Simulation summary

## TaWCo6 (P-6m2)
DFT-r2SCAN results
formation energy: 0.02 eV atom⁻¹

## ZrTaC2 (P4/mmm, no. 123)
PW91 results
formation energy: -0.83 eV atom⁻¹

## ZrSiC2 (R3m, no. 160)
DFT-PBEsol results
formation energy: 0.03 eV atom⁻¹

## D03 LaMg3
DFT-PBEsol results
formation energy: -0.13 eV atom⁻¹
experiment: formation enthalpy = -51.7 kJ/mol, or -0.134 eV/atom (DO3)

## AlRh (P3m1, no. 156)
MACE-MPA-0 (machine-learned potential) results
formation energy: -0.41 eV atom⁻¹
experiment: AlRh (Pm-3m): formation enthalpy = -212.7 kJ/mol (powder, direct synthesis calorimetry)

## ScGaN2 (R-3m)
PBEsol+SOC results
remark: doubtful: it includes the strain energy of another functional's geometry
formation energy: -1.10 eV atom⁻¹

## TaHf2C3 (P-3m1, no. 164)
DFT-PBE results
formation energy: -0.95 eV atom⁻¹

## ZrPd2 (I4/mmm, no. 139)
DFT-PBEsol results
formation energy: -0.77 eV atom⁻¹

## C40 VSi2 (P6_422, no. 181)
DFT-PBE results
formation energy: -0.49 eV atom⁻¹
experiment: formation enthalpy = -30 kcal/mol (298 K)

## TlBiTeSe (C2/m, no. 12)
rev-vdW-DF2 results
formation energy: -0.38 eV atom⁻¹

## ZnAl2Te4 (I-4, no. 82)
DFT-r2SCAN results
formation energy: -0.58 eV atom⁻¹

## TiNbC (R3m, no. 160)
DFT-r2SCAN results
formation energy: -0.66 eV atom⁻¹

## NbVRuC (P-6m2, no. 187)
PET-MAD-S 1.6 (machine-learned potential) results
formation energy: -0.40 eV atom⁻¹

## CaCd2P2 (P-3m1, no. 164)
DFT-PBEsol results
formation energy: -0.58 eV atom⁻¹

## TiSiC2 (P3m1)
DFT-PBE results
formation energy: -0.14 eV atom⁻¹

## TiTaCu2 (P-6m2)
PET-OMAD-S (machine-learned potential) results
formation energy: 0.17 eV atom⁻¹

## Mg3STe2 (I-4m2)
PBEsol+D3 results
formation energy: -1.02 eV atom⁻¹

## AuSn3 (Pm-3m, no. 221)
DFT-PBEsol results
formation energy: 0.00 eV atom⁻¹

## NbZrTi2N4 (P4/mmm)
DFT-r2SCAN results
formation energy: -1.70 eV atom⁻¹

## CaGeN2 (R-3m, no. 166)
PET-MAD-S 1.6 (machine-learned potential) results
formation energy: -0.34 eV atom⁻¹

## HfSiC2 (P-4m2, no. 115)
AM05 results
formation energy: 0.04 eV atom⁻¹

## NbRu2Ir (P4/mmm, no. 123)
PET-MAD-S 1.6 (machine-learned potential) results
formation energy: -0.37 eV atom⁻¹

## Al3NP2 (P3m1, no. 156)
DFT-PBEsol results
formation energy: -0.59 eV atom⁻¹

## AgCuRu (P3m1)
DFT-r2SCAN results
formation energy: 0.35 eV atom⁻¹

## Ni3Hf2S2 (R-3m)
DFT-PBE results
formation energy: -0.52 eV atom⁻¹

## NiAg (I4_1/amd, no. 141)
DFT-PBE results
remark: doubtful: it includes the strain energy of another functional's geometry
formation energy: 0.28 eV atom⁻¹

## rock-salt NbC (Fm-3m)
DFT-r2SCAN results
formation energy: -0.70 eV atom⁻¹
experiment: formation enthalpy = -138.1 kJ/mol (cubic, 298 K)

## L10 NiCu (P4/mmm, no. 123)
DFT-r2SCAN results
remark: doubtful: it includes the strain energy of another functional's geometry
formation energy: 0.08 eV atom⁻¹

## Ga2Ge (I4/mcm, no. 140)
DFT-PBEsol results
formation energy: 0.12 eV atom⁻¹

## LiCu2Al (Fm-3m, no. 225)
DFT (LDA) results
formation energy: -0.23 eV atom⁻¹

## NaSnAs (P6_3mc, no. 186)
DFT-PBEsol results
formation energy: -0.31 eV atom⁻¹

## CdZn2SeTe2 (I-4m2, no. 119)
DFT-PBE results
formation energy: -0.42 eV atom⁻¹